DFT results

Within r²SCAN, Heusler ScAu₂Al is found to have a plasma energy ħω_p of 6.3 eV, a ⟨v_F²⟩^(1/2) of 0.75 ×10⁶ m/s, a DOS at E_F summed over both spin channels of 0.47 per eV per atom, an electron–phonon coupling constant λ of 1.37, a transport electron-phonon coupling constant of 1.43 and a phonon energy ħω where cumulative λ_tr(ω) reaches λ_tr/2 of 3.7 meV. Experimentally, it has an electron–phonon coupling constant of 0.77 (by McMillan's formula, inverted McMillan formula from Tc and the Debye temperature).

Al4 Ge2 Pd1 Y1 (space group R3̄m) was studied in r²SCAN, where its plasma energy ħω_p equals 3.7 eV, its ⟨v_F²⟩^(1/2) equals 0.72 ×10⁶ m/s, its DOS at E_F summed over both spin channels equals 0.20 per eV per atom, its electron–phonon coupling constant λ equals 0.23, its transport electron-phonon coupling constant equals 0.24 and its phonon energy ħω where cumulative λ_tr(ω) reaches λ_tr/2 equals 21 meV.

Within PBEsol + spin-orbit coupling, Ir1 Sc3 Te2 Zr3 (space group P6̄2m) is found to have a plasma energy ħω_p of 2.8 eV, a ⟨v_F²⟩^(1/2) of 0.29 ×10⁶ m/s, a DOS at E_F summed over both spin channels of 0.74 per eV per atom, an electron–phonon coupling constant λ of 0.48, a transport electron-phonon coupling constant of 0.62 and a phonon energy ħω where cumulative λ_tr(ω) reaches λ_tr/2 of 13 meV.

Within r²SCAN, B2 Nb1 (space group I4₁/amd) is found to have a plasma energy ħω_p of 8.2 eV, a ⟨v_F²⟩^(1/2) of 0.85 ×10⁶ m/s, a DOS at E_F summed over both spin channels of 0.33 per eV per atom, an electron–phonon coupling constant λ of 0.69, a transport electron-phonon coupling constant of 0.69 and a phonon energy ħω where cumulative λ_tr(ω) reaches λ_tr/2 of 26 meV. In the lab, B2 Nb1 (P6/mmm) shows an electron–phonon coupling constant of 0.36 (polycrystal, by McMillan's formula, McMillan formula from calorimetric Tc and Debye temperature).

Within r²SCAN, C1 N1 Zr2 (space group R3̄m) is found to have a plasma energy ħω_p of 6.5 eV, a ⟨v_F²⟩^(1/2) of 0.91 ×10⁶ m/s, a DOS at E_F summed over both spin channels of 0.25 per eV per atom, an electron–phonon coupling constant λ of 0.49, a transport electron-phonon coupling constant of 0.59 and a phonon energy ħω where cumulative λ_tr(ω) reaches λ_tr/2 of 33 meV.

Within r²SCAN, Ca2 In1 Pd2 (space group C2/c) is found to have a plasma energy ħω_p of 2.9 eV, a ⟨v_F²⟩^(1/2) of 0.51 ×10⁶ m/s, a DOS at E_F summed over both spin channels of 0.29 per eV per atom, an electron–phonon coupling constant λ of 0.17, a transport electron-phonon coupling constant of 0.16 and a phonon energy ħω where cumulative λ_tr(ω) reaches λ_tr/2 of 11 meV.

Within r²SCAN, Ca1 Pt1 Si3 (space group I4mm) is found to have a plasma energy ħω_p of 4.8 eV, a ⟨v_F²⟩^(1/2) of 0.76 ×10⁶ m/s, a DOS at E_F summed over both spin channels of 0.27 per eV per atom, an electron–phonon coupling constant λ of 0.51, a transport electron-phonon coupling constant of 0.50 and a phonon energy ħω where cumulative λ_tr(ω) reaches λ_tr/2 of 20 meV.

Within PBEsol + spin-orbit coupling, Al1 P1 Pt5 (space group P4/mmm) is found to have a Drude plasma frequency in the a direction of 2.6 eV and a plasma frequency ω_p along c of 3.3 eV.

Within PBEsol, Al1 Fe8 (space group I4/mmm) is found to have a plasma frequency of the majority-spin carriers of 3.6 eV, a Fermi-level DOS of majority-spin electrons of 0.59 per eV per atom, an electron-phonon coupling strength in the majority-spin channel of 0.28, a transport e-ph coupling strength of majority-spin electrons of 0.30, a plasma frequency of the minority-spin carriers of 1.5 eV and a minority-spin density of states at the Fermi level of 0.18 per eV per atom.

Ag1 La1 Si3 Sr1 (space group Fmmm) was studied in r²SCAN, where its plasma energy ħω_p equals 2.9 eV, its ⟨v_F²⟩^(1/2) equals 0.39 ×10⁶ m/s, its DOS at E_F summed over both spin channels equals 0.48 per eV per atom, its electron–phonon coupling constant λ equals 0.57, its transport electron-phonon coupling constant equals 0.57 and its phonon energy ħω where cumulative λ_tr(ω) reaches λ_tr/2 equals 14 meV.

D022 TiAl₃ was studied in r²SCAN, where its Drude plasma frequency in the a direction equals 4.5 eV and its plasma frequency ω_p along c equals 4.1 eV.

Within r²SCAN, Li2In (space group Cmcm) is found to have a plasma energy ħω_p of 5.4 eV, a ⟨v_F²⟩^(1/2) of 0.91 ×10⁶ m/s, a DOS at E_F summed over both spin channels of 0.25 per eV per atom, an electron–phonon coupling constant λ of 0.39, a transport electron-phonon coupling constant of 0.40 and a phonon energy ħω where cumulative λ_tr(ω) reaches λ_tr/2 of 13 meV.

In1 Ni2 Y2 (space group Cmmm) was studied in r²SCAN, where its plasma energy ħω_p equals 4.4 eV, its ⟨v_F²⟩^(1/2) equals 0.54 ×10⁶ m/s, its logarithmic average phonon frequency ω_log equals 14 meV, its ħω̄_2 equals 16 meV, its EPC constant λ × second moment of the phonon energy ⟨ω²⟩ equals 68 meV² and its energy below which phonons contribute 50% of the EPC constant λ equals 15 meV.

Nb2 Sn1 (space group I4/mmm) was studied in r²SCAN, where its plasma energy ħω_p equals 4.0 eV, its ⟨v_F²⟩^(1/2) equals 0.52 ×10⁶ m/s, its DOS at E_F summed over both spin channels equals 0.42 per eV per atom, its electron–phonon coupling constant λ equals 0.29, its transport electron-phonon coupling constant equals 0.33 and its phonon energy ħω where cumulative λ_tr(ω) reaches λ_tr/2 equals 21 meV.

Within r²SCAN, full-Heusler Ni₂ZrSn is found to have a plasma energy ħω_p of 4.0 eV, a ⟨v_F²⟩^(1/2) of 0.44 ×10⁶ m/s, a DOS at E_F summed over both spin channels of 0.49 per eV per atom, an electron–phonon coupling constant λ of 0.75, a transport electron-phonon coupling constant of 0.79 and a phonon energy ħω where cumulative λ_tr(ω) reaches λ_tr/2 of 7.7 meV.

Within PBEsol + spin-orbit coupling, Al6 Au1 La2 Pt1 (space group P4mm) is found to have a Drude plasma frequency in the a direction of 3.9 eV and a plasma frequency ω_p along c of 3.2 eV.